First-principles data

According to GGA-PBE, TiCrSe2 (space group P-3m1) has a formation energy of -0.7 eV per atom.
According to RPBE, RuSeTe (space group Pmn21) (remark: doubtful: it includes the strain energy of another functional's geometry) has a formation energy of -0.2 eV per atom.
In the lab, VS (phase not stated) shows a formation enthalpy of -188 kJ/mol (298 K). According to SevenNet-0 (machine-learned potential), MnP-type VS has a formation energy of -0.9 eV per atom.
According to GGA-PBE, ordered LiCl0.75Br0.25 (space group R-3m) has a formation energy of -1.8 eV per atom.
At the RPBE level, ScAlTaNbO8 (space group Cm) (remark: doubtful: it includes the strain energy of another functional's geometry) shows a formation energy of -2.8 eV per atom.
According to PET-OMat-S (machine-learned potential), CoNiGeSi (space group Pmn21) has a formation energy of -0.4 eV per atom.
At the GGA-PBEsol level, Sr2Pd4BiAsP2 (space group Amm2) shows a formation energy of -0.8 eV per atom.
At the GGA-PBE level, In2Al5 (space group R-3m) shows a formation energy of 0.1 eV per atom.
At the rVV10 level, ZrHfBrCl5 (space group Cm) (remark: doubtful: it includes the strain energy of another functional's geometry) shows a formation energy of -1.9 eV per atom.
At the PET-OMAD-S (machine-learned potential) level, GaB3N2P2 (space group Cm) shows a formation energy of -0.2 eV per atom.
According to SevenNet-l3i5 (machine-learned potential), ordered Al1.5Ga0.5O3 (space group R3) has a formation energy of -2.7 eV per atom.
According to PET-OMat-S (machine-learned potential), HfGeSi4N8 (space group I-4) has a formation energy of -0.9 eV per atom.
As measured, Ag3AsO4 (P-43n) has a formation enthalpy of -634.29 kJ/mol (298.15 K). At the PBE+D3 level, Ag3AsO4 (space group P-43n) (remark: doubtful: it includes the strain energy of another functional's geometry) shows a formation energy of -0.6 eV per atom.
At the PET-OMat-S (machine-learned potential) level, ZrTiNiSi3 (space group Amm2) shows a formation energy of -0.5 eV per atom.
At the PET-OMat-S (machine-learned potential) level, TiNb2Mo2N5 (space group P3m1) shows a formation energy of -0.9 eV per atom.
As measured, CaMnO3 (Pnma) has a formation enthalpy of -1238 kJ/mol (powder). According to LAK, CaMnO3 (space group Pnma) (remark: not the ground state; doubtful: it includes the strain energy of another functional's geometry) has a formation energy of -2.6 eV per atom.